Simulation summary

BaMgGe (F-43m) by DFT-PBEsol → G_Hill 8.63 GPa, polycrystalline Young's modulus (Hill) 23.88 GPa, stiffness matrix element C11 73.25 GPa, stiffness matrix element C12 14.42 GPa, stiffness matrix element C44 2.53 GPa, isotropic Poisson ratio (VRH) 0.383
rhombohedral WZr2Hf2C5 (R-3m), +0.5% biaxial strain parallel to (0001) by DFT-PBEsol → density of states within about 0.2 eV of the Fermi energy 0.231 states/eV per atom, E(ε) − E(0) 0.984 meV atom⁻¹, average of the two in-plane principal stresses (tension taken as positive) 2.652 GPa
antiperovskite BiCa3N (Pm-3m) by HSEsol → computed direct band gap 0.980 eV
orthorhombic CdSb (Pbca) by DFT-PBE → mean atomic volume 30.3 Å^3/atom [expt.: volume 28.46 Å³/atom (diffraction)]
FePdNiPt (P4/mmm), +1.2% biaxial strain in the (001) plane by DFT-PBEsol → unit-cell edge length a 3.820 Å, cell length c 7.211 Å, mass density 13.13 g/cm³, average nearest-neighbor distance ⟨dNN⟩ 2.578 Å, shortest Ni–neighbor distance in the first coordination shell 2.535 Å, maximum first-shell bond length around nickel 2.701 Å
MnFePtNi9 (P3m1) by MACE-MPA-0 (machine-learned potential) → mean atomic volume 11.6 Å^3/atom
TlAlF4 (I4/mcm), +1.5% biaxial strain in the (110) plane by PW91 → direction-averaged hole mass mh (harmonic mean) 1.323 m0
C (R-3m), -3% biaxial strain in the (0001) plane by rev-vdW-DF2 → strain perpendicular to the (0001) plane -0.805 %
Si7C6Ge (R3m), at 4 GPa by GFN1-xTB (tight binding) → mean atomic volume 12.6 Å^3/atom
Sr2FeO3F (P4/nmm), spins ferromagnetic by DFT-PBEsol → mean atomic volume 13.6 Å^3/atom [expt.: Sr2FeO3F (P4/nmm): volume 14.05 Å³/atom (293 K, diffraction)]
hexagonal Ag6CSe (P-6m2) by DFT-PBE → ΔHf 0.64 eV atom⁻¹
trigonal Ge2Y2O5 (P-3m1) by r2SCAN+rVV10 → computed bandgap 0.64 eV
hexagonal AgMg3 (P6_3/mmc) by DFT-PBE → mean atomic volume 20.2 Å^3/atom
monoclinic NbYO4 (P2/c), +2.4% biaxial strain parallel to (001) by DFT-PBEsol → maximum first-shell bond length around yttrium 2.524 Å, strain perpendicular to the (001) plane -1.708 %
trigonal W3TaS7Se (P3m1), +3% biaxial strain parallel to (0001) by rev-vdW-DF2 → density of states within about 0.4 eV of the Fermi energy 0.184 states/eV per atom, E(ε) − E(0) 28.12 meV atom⁻¹, average of the two in-plane principal stresses (tension taken as positive) 7.561 GPa
AsPN2I4 (Cm) by PET-MAD-S 1.6+D3(BJ) (machine-learned potential) → lowest optical phonon frequency at Γ (imaginary shown as negative) 15.27 cm⁻¹
tetragonal Mn4KO5F (P-4m2) by PBE+U → largest local spin magnetic moment μ_spin 4.210 μ_B
monoclinic WTaSi4 (C2/m), -1.5% axial strain in the [100] direction by DFT-PBE → mean atomic volume 14.1 Å^3/atom
W2Mo2Se7Te (Cm), +0.75% biaxial strain in the (100) plane by r2SCAN+rVV10 → unit-cell edge length a 27.16 Å, unit cell dimension b 3.358 Å, cell length c 5.809 Å, mass density 7.956 g/cm³, average nearest-neighbor distance ⟨dNN⟩ 2.547 Å, shortest Se–neighbor distance in the first coordination shell 2.522 Å
orthorhombic BiLa2Sb3 (Aem2), -3% biaxial strain parallel to (001) by PET-MAD-S 1.6 (machine-learned potential) → E(ε) − E(0) 17.90 meV atom⁻¹, average of the two in-plane principal stresses (tension taken as positive) -3.221 GPa
monoclinic CuAgNaF4 (Pc) by SevenNet-l3i5 (machine-learned potential) → ΔHf -1.77 eV atom⁻¹
WSe2, 2D form, ε_biax = +4% in plane by DFT-PBEsol → lowest optical phonon frequency at Γ (imaginary shown as negative) 168.4 cm⁻¹
monoclinic SnCdCu2O4 (C2/m), -2.4% biaxial strain parallel to (100) by DFT-PBEsol → mean atomic volume 13.5 Å^3/atom
tetragonal TiZrPb2O6 (P4mm), -3% biaxial strain parallel to (100) by DFT-PBEsol → mean atomic volume 13.0 Å^3/atom